Computed values

Crystal	Symmetry	Case	Functional	Result	measured
Y3Cu2In3	P-62m, #189	-	SevenNet-l3i5 (machine-learned potential)	c44 28.34 GPa; Poisson's ratio ν_H in the Hill approximation 0.372; longitudinal sound velocity v_l (polycrystalline) 3.671 km s⁻¹; transverse sound velocity v_t of the polycrystalline aggregate 1.657 km s⁻¹; θ_D^el 195.6 K	-
ScZrSnN	P-6m2, #187	-	MACE-MPA-0 (machine-learned potential)	bulk modulus 132 GPa	-
Mg2LaBiO6	R3, #146	R3 ordering, 25% unlike pairs	HSE06	calculated bandgap energy 3.22 eV	-
Ga5Al2P3Sb4	R3m, #160	-	PBEsol	cell volume per atom 24.9 A^3/atom	-
AgAlGeS4	I-4, #82	-	HSE06	E_onset (α = 10 μm⁻¹) 4.006 eV; 589 nm reflectivity 16.36 %; refractive index at 589 nm 2.359; optical constant k at λ = 589 nm 0.000; refractive index at 193 nm 2.917; optical constant k at λ = 193 nm 1.408	-
C16H24Cl2N2O4	P-1	+2% biaxial strain in the (001) plane	r2SCAN+D3(BJ)-ATM	cell volume per atom 8.8 A^3/atom	unstrained C16H24Cl2N2O4 (P-1): volume 8.71 Å³/atom (100 K, diffraction)
Ti2Co3NiSi4	C222, #21	-	PBEsol	bulk modulus 192 GPa	-
Al6NP4As	P3m1, #156	-	M06-SX	calculated min. direct gap 1.193 eV; median photon energy of the optical transitions 5.898 eV	-